Calculated properties

PBEsol+DMFT predicts that Ba3Co2O9Sr [#164] has a theoretical bandgap energy of 0.0 eV.
BLYP gives MnO [Cm] (at 4 GPa) a total magnetic moment per atom of 0.0 Bohr magnetons per atom.
DFT-r2SCAN predicts that CuP3PbSi [#8] (on the lattice of CuGeSiP3) has a theoretical bandgap energy of 0.0 eV.
DFT-r2SCAN gives PbCd4S3Te2 [I4/mmm] a DOS within ~0.2 eV of EF of 0.124 states/eV per atom.
DFT-PBEsol predicts that PdSc2Si2 [#12] (+2.4% uniaxial strain along [001]) (remark: doubtful: the average over energy may be far from the value at the Fermi level itself, and can even change the other way) has a DOS within ~0.2 eV of EF of 0.720 states/eV per atom.
PET-OMat-S (machine-learned potential) gives AsAu5V [#123] (remark: not the ground state) a lowest Γ-point phonon frequency excluding acoustic modes (imaginary reported as negative) of 51.38 cm⁻¹.
DFT-PBEsol predicts that La2Pt [R-3m] has a ρ_calc of 8.655 g/cc, a mean NN distance of 2.912 Å, a unit-cell edge length a of 4.393 Å, a length of lattice vector c of 16.29 Å and an avg. NN distance at the La site (3 neighbors) of 2.912 Å.
DFT-r2SCAN gives MnTe2 (manganese ditelluride) [#166] a DOS within ~0.2 eV of EF of 0.424 states/eV per atom, a spin polarization near the Fermi level of 64.26 % and a maximum local spin moment of 3.663 μ_B. As measured, MnTe2 (cubic, Pa-3) has an ordered moment of 5 μB (for Mn, 4.2 K).
DFT-r2SCAN predicts that Ge4SeSTe2 [I-4] has a mean atomic volume of 27 Å³/atom.
PET-MAD-S 1.6+D3(BJ) (machine-learned potential) gives BaFRbTe [#129] a GH of 13.85 GPa, an E_VRH of 35.67 GPa, a C11 of 47.37 GPa, a C12 of 11.29 GPa, a C13 of 22.97 GPa and a C33 of 44.80 GPa.
DFT-r2SCAN predicts that Mn2Co2Al7 [C2/m] (+2% biaxial strain in the (001) plane, other dimensions held) has a total magnetic moment per atom of 0.6 Bohr magnetons per atom.
HSE12 predicts that CsGd4Rb3Te8 [#166] has a total magnetic moment per atom of 1.8 Bohr magnetons per atom.
OFR2 gives Hf2V6SiGe3 [C2] an enthalpy of formation of -0.3 eV/atom.
DFT-r2SCAN predicts that Au4Ga3Bi3 [P3m1] has a DOS within ~0.2 eV of EF of 0.389 states/eV per atom.
SevenNet-l3i5 (machine-learned potential) gives CuS2Y [#12] a mean atomic volume of 21 Å³/atom. As measured, CuS2Y (Pnma) has a volume of 21.06 Å³/atom (diffraction).
DFT-PBEsol gives CrFe5Pd2 [#139] (on the lattice of CrFe5Cu2) (remark: doubtful) a total magnetic moment per atom of 0.8 Bohr magnetons per atom.
MACE-MPA-0 (machine-learned potential) predicts that BiO8SbTl2 [#71] (remark: without LO-TO splitting) has a highest phonon wavenumber at q = 0 (without LO–TO splitting) of 613 cm⁻¹.
r2SCAN+D4 predicts that C18H10S2 [#14] has a mean atomic volume of 10 Å³/atom. Experimentally, it has a volume of 10.55 Å³/atom (120 K, diffraction).
r2SCAN+D3(BJ) gives Pt3Se6Te2V [#156] (+2% uniaxial strain along [11-20], other dimensions held) a mean NN distance of 2.566 Å, a shortest bond length from Te to its first coordination sphere of 2.649 Å and a maximum distance from Te to its first-shell neighbors of 2.659 Å.
PET-MAD-S 1.6 (machine-learned potential) gives AgAl2LaPt2 [#164] a lowest Γ-point phonon frequency excluding acoustic modes (imaginary reported as negative) of 73.69 cm⁻¹.
MACE-MPA-0 (machine-learned potential) predicts that Al2AsGa2N2P [#38] (Amm2 order with 50% unlike pairs) (remark: doubtful: it relaxed to a cell whose proportions differ from the given one's by over 8%) has a ΔE relative to the Cm configuration of -4.614 meV/atom.
DFT-r2SCAN gives AuLaO2 [#58] a mean atomic volume of 17 Å³/atom.
DFT-r2SCAN gives AgBiS2 (silver bismuth disulfide) [#166] a mean atomic volume of 22 Å³/atom. Measurements on AgBiS2 (P-3m1) find a volume of 22.79 Å³/atom (diffraction).
vdW-DF2 gives Hf4ZrSSe9 [P3m1] (remark: doubtful: it includes the strain energy of another functional's geometry) an enthalpy of formation of -1.4 eV/atom.